Calculated properties

When Al₃Ni₄Sc(011̄5) (space group R3̄m) (no spin) is calculated with r2SCAN, the WF is 4.17 eV.
When the (401) surface of Mg9Sb4As2 (space group C2/m) is calculated with r²SCAN+rVV10, the surface energy σ is 0.61 J m⁻².
When NaAl5P4Te2 (space group I-4m2) is calculated with a learned potential, on a structure that the potential relaxed and DFT didn't, the volume after relaxation with a machine-learning interatomic potential instead of DFT is 23.02 Å3/atom, the MLIP formation energy (MLIP-relaxed structure, no DFT relaxation) is -0.754 eV atom⁻¹ and the machine-learned force field energy above the hull of competing phases (MLFF-optimised geometry, not optimised by DFT) is 37 meV/atom.
When CuBSeS(201̄) (space group Cc) is calculated with r2SCAN, the surface energy σ is 0.32 J m⁻².
We ran r²SCAN+rVV10 on Sn₂ZnAs₂ (space group I4₁/amd) and found that its calculated density is 5.57 g/cm^3, its decomposition energy (negative if stable) is 61 meV/atom, its atomization energy per atom is 3.08 eV atom⁻¹ and its total DOS at the Fermi energy is 0.10 per eV per atom.
When RhMo₄B₄ (space group C2/m) is calculated with r2SCAN, the V/N is 10.8 Å3/atom.
When ThC (thorium(IV) carbide) (space group C2/m) (no spin) is calculated with r2SCAN, the V/N is 20.0 Å3/atom. Experiment gives ThC (Fm-3m) a volume of 24.46 Å³/atom (diffraction).
When SnZn₃Ti₂ (space group Pmc2₁) is calculated with r2SCAN, the calculated density is 7.03 g/cm^3, the decomposition energy (negative if stable) is 43 meV/atom, the atomization energy per atom is 3.10 eV atom⁻¹ and the total DOS at the Fermi energy is 0.50 per eV per atom.
We ran r2SCAN on Mn₃Sb₂ (space group P4₂/mcm) and found that its largest local moment is 4.18 Bohr magnetons, its magnetic polarization J is 0.00 T and its E(lowest non-FM order) − E(FM) is -315.2 meV per magnetic atom.
When Ca2ScS4 (space group Cmmm) is calculated with r2SCAN (remark: the magnetic order is undecided), the largest local moment is 0.18 Bohr magnetons, the magnetic polarization J is 0.04 T, the absolute spin polarisation at the Fermi level is 5 % and the E(lowest non-FM order) − E(FM) is 0.0 meV per magnetic atom.
When Cr₂₂CoCd₇S₄₀ (space group Cm) is calculated with HSE06, the calculated minimum direct band gap is 1.45 eV.
When MnPoO₃ (space group Pnma) is calculated with r²SCAN+U, the V/N is 13.1 Å3/atom.
We ran HSE06 on Al₂MgSe₄ (space group P4̄2m) and found that its calculated minimum direct band gap is 2.01 eV.
When YSe₂F (space group Imma) is calculated with r²SCAN+rVV10, the total magnetic moment per atom is 0.00 μB/atom.
When ordered CoGe₀.₂₅Si₀.₇₅ (space group R3) is calculated with r2SCAN, the elastic shear modulus is 119 GPa and the Young modulus is 304 GPa.
We ran r2SCAN on NiMnY₂ (space group I4₁md) and found that its V/N is 22.4 Å3/atom.
When V₈C₇ (space group Fmmm) (no spin) is calculated with r2SCAN, the V/N is 9.5 Å3/atom.
When Nb₂ScZnN₅ (space group Cm) is calculated with r2SCAN, the decomposition energy (negative if stable) is 114 meV/atom and the atomization energy per atom is 5.79 eV atom⁻¹.
We ran r2SCAN on Fe₅YP₃ (space group Pnma) and found that its elastic shear modulus is 73 GPa and its Young modulus is 184 GPa.
When CuGaSi2 (space group Cmmm) is calculated with r2SCAN, the calculated density is 4.61 g/cm^3, the decomposition energy (negative if stable) is 43 meV/atom, the atomization energy per atom is 4.03 eV atom⁻¹ and the total DOS at the Fermi energy is 0.15 per eV per atom.
We ran r²SCAN+rVV10 on Bi₃MnCa₆N₂ (space group I4/mmm) (remark: the magnetic order is undecided) and found that its largest local moment is 3.48 Bohr magnetons, its magnetic polarization J is 0.17 T, its absolute spin polarisation at the Fermi level is 43 % and its E(lowest non-FM order) − E(FM) is 2 meV per magnetic atom.
When Tl2O3 (space group Ia-3) is calculated with r2SCAN, the calculated density is 10.18 g/cm^3, the atomization energy per atom is 3.32 eV atom⁻¹ and the total DOS at the Fermi energy is 0.048 per eV per atom. Experiment gives it a density of 9.65 g/cm³ (288 to 298 K, brown form) and a cohesive energy of 3.12 eV per atom (heats of formation).
We ran r²SCAN+rVV10 on OsRhYS₅ (space group C2/m) and found that its V/N is 17.1 Å3/atom.
We ran r²SCAN+rVV10 on ZnScInSe4 (space group C2/c) and found that its decomposition energy (negative if stable) is 13 meV/atom.